First-principles data

MoSSe (P-6m2) by DFT-PBEsol (remark: doubtful: it includes the strain energy of another functional's geometry) => formation energy per atom -0.84 eV per atom
Sn2S2SeTe (P3m1) by RPBE+D3 => electronic density of states near the Fermi level (within about 0.2 eV) 0.236 states/eV per atom
ZnO (P42/mmc) by MACE-MPA-0 (machine-learned potential) => V/N 12.3 Å^3/atom; vs lab value: ZnO (P63mc): volume = 11.90 Å³/atom (293 K, diffraction)
Sc2InAl2N5 (Imm2), Imm2 ordering, 37% unlike pairs by PET-OMat-S (machine-learned potential) => V/N 10.6 Å^3/atom